Calculated properties

[r2SCAN] (100) Mg3Si2Y4 surface (P2/m, monoclinic): surface energy σ = 1.00 J/m^2
[r2SCAN] Cr9MgTe10 (P-3m1, trigonal): crystallographic density D_x = 6.12 g/cc, decomposition energy (negative if stable) = 43 meV per atom, cohesive energy = 3.22 eV atom⁻¹, electronic DOS g(E_F) = 0.37 per eV per atom
[r2SCAN] PtTa5Zn2 (P-4m2, tetragonal): magnetic moment = 0.00 Bohr magnetons per atom
[r2SCAN] Li7Nb9O18 (P63/mmc, hexagonal): Wulff shape elongation = 1, flatness of the equilibrium crystal shape = 1.27, percentage area of the main crystallographic form in the equilibrium habit = 32 %, mean specific surface energy of the Wulff polyhedron = 1.62 J/m^2, 5 nm particle formation energy = -2.481 eV atom⁻¹, degree of sphericity of the equilibrium crystal habit = 0.96
[r2SCAN+U] BCa7Fe8O48Te8 (P1, triclinic): K_0 = 93 GPa
[r2SCAN] (0001) KO3RbSn2 surface (R-3m, rhombohedral): ionization potential = 2.81 eV
[r2SCAN+D4] BiCuTe2 (Pnma, orthorhombic): mean specific surface energy of the Wulff polyhedron = 0.35 J/m^2, percentage area of the main crystallographic form in the equilibrium habit = 35 %, flatness of the equilibrium crystal shape = 1.38, Wulff shape elongation = 1.15, degree of sphericity of the equilibrium crystal habit = 0.89, 5 nm particle formation energy = -0.056 eV atom⁻¹
[r2SCAN] Mo2N3 (Cm, monoclinic), H at an interstitial site (H_i) (remark: in a cell of 10 atoms): binding energy of a single interstitial H atom = 0.32 eV, volume occupied by a single inserted H atom = 4.6 Å³
[r2SCAN] As7Nb6 (P-6m2, hexagonal): volume = 18.2 Å³/atom
[r2SCAN] AlIn2N3 (Imm2, orthorhombic): magnetic moment = 0.00 Bohr magnetons per atom
[HSE06] Ca6La14BeSn7O42 (R3): volume = 14.3 Å³/atom
[HSE06+D3] Cd7Zn2(OH)Se2S6Cl (P21/m): formation energy = -0.84 eV atom⁻¹
[r2SCAN] FeGe2Sc (Pbam, orthorhombic), elements: metals: energy cost of the most favourable interchange of two atoms of different species = 1.78 eV
[HSE06] GdSc23Te12Se24 (Pmm2): calculated bandgap = 1.34 eV
[r2SCAN+rVV10] Pb8Tb18MnI18 (Cm): modulus of rigidity = 12 GPa, Young's modulus E = 31 GPa
[r2SCAN] Bi5CuMo4O20 (C2/c, monoclinic): calculated bandgap = 2.12 eV
[r2SCAN] GeIrPt6 (Fm-3m, cubic): modulus of rigidity = 74 GPa, Young's modulus E = 202 GPa
[r2SCAN+U] Cu2MoO4 (C2/c, monoclinic): modulus of rigidity = 28 GPa, Young's modulus E = 74 GPa
[r2SCAN] (10-10) RhSn surface (P6/mmm, hexagonal): surface energy σ = 1.36 J/m^2
[HSE06] Mg7Ni4O17V4 (P-1, triclinic): formation energy = -2.44 eV atom⁻¹
[r2SCAN] H6N3Y (R-3, rhombohedral): K_0 = 17 GPa
[r2SCAN+U] BaCr10O15 (Cmce): volume = 10.6 Å³/atom; vs measured: volume 10.51 Å³/atom (diffraction)
[r2SCAN] Nb2O5 (I4/m, tetragonal): formation energy = -2.81 eV atom⁻¹; vs measured: Nb2O5 (phase not stated): formation enthalpy -1940 kJ/mol, or -2.87 eV/atom (298 K)
[r2SCAN] AlNb (Cmmm, orthorhombic): modulus of rigidity = 75 GPa, Young's modulus E = 194 GPa
[r2SCAN] CaCu5-type Fe5Th, H at an interstitial site (H_i): binding energy of a single interstitial H atom = 0.26 eV, volume occupied by a single inserted H atom = 2.1 Å³, change in total magnetization of the cell upon insertion of one H atom = -0.01 μB, drop in the cell's total magnetization with one H atom added = 0.01 μB
[r2SCAN] N2SnZn (Pmc21, orthorhombic): formation energy = -0.09 eV atom⁻¹
[r2SCAN] Ti5CN3 (R3m): volume = 10.7 Å³/atom
[r2SCAN+rVV10] CaI6MgPb (P312, trigonal): volume = 39.4 Å³/atom
[r2SCAN] B16CdTi9Tl (P3m1, trigonal): magnetic moment = 0.00 Bohr magnetons per atom
[a hydrogen-like model (on r2SCAN's band mass)] spinel Ga2O4Zn, F substitutional on O (FO) (remark: a hydrogen-like estimate): HSE06 energy separation between the deepest defect level and the nearest band edge = 0.03 eV, dopant donor level below the CBM (HSE06) = 0.03 eV
[r2SCAN] Ge2RuSi10Th3Y4 (Pm, monoclinic): formation energy = -0.72 eV atom⁻¹
[r2SCAN+rVV10] (001) AcNbO4 surface (Pnma, orthorhombic): ionization potential = 6.77 eV